DFT results

Task: estimate the PBEsol result for NiScF₆ (R3̄, no. 148) (at 1.5 gigapascals).
Answer: net magnetic moment μ 0.12 μB per atom

Task: estimate the PBEsol result for Heusler Co₂MnGe (at 5 gigapascals).
Answer: net magnetic moment μ 1.25 μB per atom
When Co2MnGe (Fm-3m) at ambient pressure is measured, the saturation moment per atom is 1.245 μB (5 K, SQUID magnetometry).

Task: estimate the PBEsol result for RuKO₃ (P2₁/m, no. 11).
Answer: net magnetic moment μ 0.12 μB per atom

Task: estimate the optB88-vdW result for Pd₅Co (Cmmm, no. 65).
Answer: net magnetic moment μ 0.57 μB per atom

Q: What does r2SCAN give for AlB2-type CrB2 (P6/mmm) (+0.75% shear strain between [1-100] and [11-20])?
A: The net magnetic moment μ is 0.67 μB per atom.

Q: What does vdW-DF2 give for Co2PtNiAl2 (P4mm)?
A: The net magnetic moment μ is 0.24 μB per atom.

Q: What does r²SCAN+D3(BJ) give for PtV₂S₄Se₂ (P3m1, no. 156) (with the lattice vectors of Sn₂PtS₄Se₂)?
A: The net magnetic moment μ is 0.25 μB per atom.

Q: What does HSE06 give for CrCoCu₂O₄ (C2/m, no. 12) (+2.4% biaxial strain in (001), no Poisson relaxation)?
A: The net magnetic moment μ is 0.00 μB per atom.